Simulation summary

crystal	symmetry	system	theory	remark	volume [Å³ per atom]	measured
Ca3HgCu2O6	P2/m	-	LDA	-	12	-
Al3P3As8	#174	-	PBEsol	-	25	-
Fe3Co3Ni4	#99	uniaxial [001] strain of -1%	SevenNet-0 (machine-learned potential)	-	11	-
As3GaN4	#156	-	PBEsol	-	16	-
ZrVN2	#187	-	PBE	-	10	-
TiO2(B)	#12	-	PBEsol	-	12	TiO2 (P42/mnm): volume 10.41 Å³/atom (diffraction)
Cs2LiInI6	P4/mmm	-	PBEsol	-	41	-
NbCrN2	#123	uniaxial [100] strain of +3%	PET-OMat-S (machine-learned potential)	-	10	-
LuAu3Al7	#167	uniaxial [11-20] strain of +0.5%	r²SCAN	-	18	unstrained LuAu3Al7 (R-3c): volume 17.52 Å³/atom (diffraction)
Si5Ge2Sn3	#160	-1.5% (0001) biaxial strain	PET-OMAD-S (machine-learned potential)	-	24	-
In2AlP3	#156	-	MACE-MPA-0 (machine-learned potential)	-	25	-
Ge4SnC3	#156	-	GFN1-xTB (tight binding)	-	16	-
Ni2CuSn	#216	under an applied pressure of 1.5 GPa	PBEsol	-	13	Ni2CuSn (Fm-3m) at ambient pressure: volume 13.05 Å³/atom (diffraction)
Se	Pbam	-	PBE+D3(BJ)	-	23	Se (P21/c): volume 28.47 Å³/atom (173 K, diffraction)
HgCd3S4	#8	-	SevenNet-0 (machine-learned potential)	-	27	-
SnSi3	#115	-	LDA	-	23	-
TiWSi4	#38	-	PET-OMat-S (machine-learned potential)	-	14	-
Na2AlBC2	P-6m2	-	PET-MAD-S 1.6 (machine-learned potential)	-	12	-
WMoS4	#187	uniaxial [11-20] strain of +1%	GFN1-xTB (tight binding)	doubtful: it relaxed to a cell whose proportions differ from the given one's by over 8%	17	-
cubic LaFeO3	#221	-	PBE+U	doubtful	13	LaFeO3 (Pnma): volume 12.14 Å³/atom (275 K, diffraction)
In3AlO6	#146	-	PBEsol	-	12	-
polar orthorhombic ZrO2	-	-2% (001) biaxial strain	PBEsol	-	11	unstrained ZrO2 (Pca21): volume 11.28 Å³/atom (diffraction)
Al4P3As	#38	uniaxial [010] strain of -1.2%	GFN1-xTB (tight binding)	-	21	-
CdZnSn2O6	#146	-1.5% (10-10) biaxial strain	PBEsol	-	12	-
Ga2Al3P5	#119	under an applied pressure of 6 GPa	PBE	-	20	-
In2Al3P4As	#160	-	MACE-MPA-0 (machine-learned potential)	-	23	-
MnOsPtGa	R3m	+1.5% uniaxial strain along [0001]	PET-OMat-S (machine-learned potential)	-	14	-
Fe6AlPN2	#121	-	PET-OMat-S (machine-learned potential)	-	10	-
GdLaPd4	#216	-1% (001) biaxial strain	PBEsol	-	19	-
CsNaPb2Br6	#123	-	PBE	-	43	-
GaP	-	-	MS2	-	21	volume 20.24 Å³/atom (diffraction)
face-centered cubic Sn	-	-	SevenNet-0 (machine-learned potential)	-	28	Sn (I41/amd): volume 27.05 Å³/atom (diffraction)